Simulation summary

According to PET-OMat-S (machine-learned potential), V9Cu (space group Cmmm) (remark: without LO-TO splitting) has a highest zone-center phonon frequency of 251 cm⁻¹.

At the r2SCAN level, Sc2Ir (space group I4/mcm) shows a volume of 20.2 Å³ per atom.

According to PBEsol, CaO2 (space group C2/c) has a computed smallest direct gap of 3.112 eV.

At the r2SCAN level, Au2HgSiSe4 (space group Pmn2_1) shows a formation energy of -0.20 eV per atom.

According to HSE12s, Mg2PtPd3 (space group Cmmm) (+2.25% biaxial strain in the (001) plane) has a computed band gap of 0.00 eV.

According to PET-OMat-S (machine-learned potential), NaMg2AlSeS3 (space group Cm) (+2% biaxial strain in the (010) plane) has an energy relative to the unstrained cell of 3.481 meV/atom and a mean in-plane stress, positive in tension of 1.173 GPa.

At the r2SCAN level, NaBrF6 (space group R-3m) shows a hole mass (harmonic mean over directions) of 1.579 m_e.

According to PBEsol, Ba2IrZnSe6 (space group Fm-3m) has a formation energy of -0.75 eV per atom.

Experiment gives unstrained V3Sn (Pm-3n) a volume of 15.44 Å³/atom (diffraction). According to PBEsol, A15 V3Sn (space group Pm-3n) (-1% biaxial strain in the (111) plane) has a volume of 14.7 Å³ per atom.

At the PBEsol level, MnRu2Co (space group I4/mmm) (remark: not the ground state) shows a density of 11.01 g/cm³, a mean distance to the nearest neighbour of 2.552 Å, a lattice constant a of 3.659 Å, a lattice constant c of 7.117 Å and a mean distance from the Ru site to its 12 nearest neighbours of 2.564 Å.

Measurements on unstrained SnS2 (P-3m1) find a refractive index of 2.16 (at 589 nm, least principal value). According to mTASK, 4H-tin disulfide (-1% uniaxial strain along [11-20]) has an onset of strong absorption (10 per μm) of 4.066 eV, a reflectance at 589 nm of 17.94 %, a refractive index at 589 nm of 2.469, an extinction coefficient at 589 nm of 0.000, a refractive index at 193 nm of 2.646 and an extinction coefficient at 193 nm of 0.863.

According to r²SCAN+D3(BJ), C8H18As2O4 (space group C2/m) (remark: doubtful) has a mean electron effective mass of 4.18 electron masses.

According to optB86b-vdW, MgHfRh4Zn2 (space group P4/mmm) has a computed band gap of 0.00 eV.

At the QSGW level, Zn2Sb2O7 (space group C2/m) (-1.2% uniaxial strain along [001]) shows a computed band gap of 5.11 eV.

According to LDA, ScAgSi2 (space group P4/nmm) (remark: doubtful: it includes the strain energy of another functional's geometry) has a formation energy of -0.35 eV per atom.

According to HSEsol, YScAl4N6 (space group Pm) (+2.4% uniaxial strain along [001], other dimensions held) has a computed band gap of 2.42 eV.

According to GW (G0W0@PBE), KYO2 (space group P6_3/mmc) has a computed smallest direct gap of 5.857 eV.

According to SevenNet-0 (machine-learned potential), Sr2In2Se5 (space group Ima2) has a volume of 30.7 Å³ per atom.

According to r²SCAN+D3(BJ), C18H10Cl2P2O4 (space group P21/c) has a lowest optical phonon at the zone centre (negative if imaginary) of 32.10 cm⁻¹.

According to HSE06, ordered Sn0.1Ge0.1Si0.8 (space group Imm2) (-1% uniaxial strain along [001]) has a computed smallest direct gap of 0.776 eV, an energy relative to the unstrained cell of 0.824 meV/atom and a uniaxial stress, positive in tension of -1.207 GPa.

According to PBEsol, Ag3P11 (space group Cm) (-2% biaxial strain in the (100) plane) has an onset of strong absorption (10 per μm) of 1.580 eV, a reflectance at 589 nm of 43.62 %, a refractive index at 589 nm of 4.511, an extinction coefficient at 589 nm of 1.279, a refractive index at 193 nm of 1.622 and an extinction coefficient at 193 nm of 2.330.

At the MACE-MPA-0 (machine-learned potential) level, Mo3CoNi2Si3 (space group P3m1) (remark: without LO-TO splitting) shows a highest zone-center phonon frequency of 306 cm⁻¹.

According to TASK, Pb3CdSe4 (space group Amm2) (at 4 GPa) has an onset of strong absorption (10 per μm) of 2.256 eV, a reflectance at 589 nm of 39.31 %, a refractive index at 193 nm of 1.276 and an extinction coefficient at 193 nm of 2.073.

According to HSE06, CdMg7S6Se2 (space group P3m1) (+1% biaxial strain in the (0001) plane) has a strain normal to the (0001) plane of -0.777 %.